First-principles data

formula & symmetry & case & functional & remark & result & experiment \\
\hline
monoclinic Cs$_8$(NO$_2$)(N$_3$)$_7$ & No. 7 & - & r2SCAN & - & self-trapping energy E$_{ST}$ of a hole 1.41 eV; self-trapped hole level depth 3.11 eV & - \\
tetragonal lithium hydroxide & No. 129 & - & r²SCAN+D4 & - & crystal density 1.54 g/cm³; E$_{hull}$ (compound itself excluded from the hull) 5 meV atom⁻¹ & density = 1430 kg/m³ \\
α-silver metavanadate & - & - & r2SCAN & - & calculated direct gap E$_g$^dir 2.19 eV & - \\
Li3Cu(C5H4O3N2)(C6H4O3N)2(C7H4O3)·4H2O & P1 & - & r²SCAN+D4 & - & formation energy from the elements -0.61 eV per atom & - \\
monoclinic Li$_4$NiSn$_4$O$_{12}$ & No. 12 & - & r2SCAN & - & formation energy from the elements -1.79 eV per atom & - \\
ScNbFeAl3 & P63mc & - & r2SCAN & - & formation energy from the elements -0.38 eV per atom & - \\
orthorhombic Co$_2$GaGe & No. 31 & - & r2SCAN & - & magnetic moment 0.00 μB/atom & - \\
tetragonal CuInTiS$_4$ & No. 91 & (2 1 0) face & r²SCAN+rVV10 & may be polar & specific surface energy 0.72 J m⁻² & - \\
monoclinic InGaTe$_2$ & No. 10 & - & r²SCAN+rVV10 & - & crystal density 5.35 g/cm³; E$_{hull}$ (compound itself excluded from the hull) 21 meV atom⁻¹; crystal binding energy relative to isolated atoms 3.06 eV per atom & - \\
orthorhombic NbV$_7$F$_{16}$ & No. 71 & (1 1 0) face & r²SCAN+U & - & specific surface energy 0.92 J m⁻² & - \\
tetragonal CdZn$_4$Se$_5$ & No. 82 & - & HSE06 & - & calculated E$_{gap}$ 2.24 eV & Cd0.2Zn0.8Se (alloy, zincblende, F-43m): band gap = 2.37 eV (film, 300 K, spectroscopic ellipsometry) \\
MnFe3GeTe2 & P63/mmc & - & r2SCAN & - & formation energy from the elements -0.09 eV per atom & - \\
triclinic Y$_4$Bi$_4$Sn$_6$RuWO$_{28}$ & No. 1 & - & r²SCANh & - & atomic volume 13.1 Å^3/atom & - \\
orthorhombic Fe$_4$AlB$_6$ & No. 65 & element: Al & r2SCAN & - & work function Φ for the most stable facet and termination 4.77 eV; plan-view Al share of the lowest-surface-energy plane 11 % & - \\
Cs2AgScCl6 & Fm-3m & - & r²SCAN+rVV10 & - & shear modulus 14 GPa; Young's modulus 36 GPa & - \\
chalcostibite copper antimony disulfide & No. 62 & - & the RPA on parting layers (on PBEsol's orbitals, with r²SCAN+D4's spacing and relaxation) & - & RPA interlayer binding energy 50.2 meV Å⁻² & - \\